Computed values

Compound; Space group; Case; Functional; Computed smallest direct gap [eV]; experimental value
CsSnClI2; P4/mmm; -; GW (G0W0 from PBE); 1.033; -
Zr3Ge3N8; C2; -0.5% biaxial strain in the (100) plane; B3LYP; 3.151; -
realgar (arsenic monosulfide); -; -; rev-vdW-DF2; 1.555; -
NaSnClBr2; P4/mmm; -; HSE06@PBE; 0.925; -
MgCdS2; R3m; +2% biaxial strain in the (0001) plane, other dimensions held; HSE06@PBE; 2.784; -
cubic cesium hexachlorotitanate; Fm3̄m; at 6 GPa; PBEsol; 2.128; -
RbKCa2F6; Fm-3m; -; vdW-DF2; 6.042; -
zinc-blende ZnSe; F-43m; -; GW (G0W0 from LDA); 1.813; band gap 2.8 eV (cubic)
hexagonal boron nitride; P6̄m2; -; GW (G0W0 from PBE); 5.902; BN (hexagonal (layered), P63/mmc): smallest direct gap 6.42 eV (film, 300 K, photocurrent excitation spectroscopy)
MgCdSSe; P3m1; -1.6% biaxial strain in the (10-10) plane; GW (G0W0 from PBE); 2.341; -
Ge3Si3N8; Imm2; +2% biaxial strain in the (001) plane, other dimensions held; HSE06@PBE; 3.100; -
trigonal AlGa₂Sb₃; P3m1; -; HSE06@PBE; 0.893; -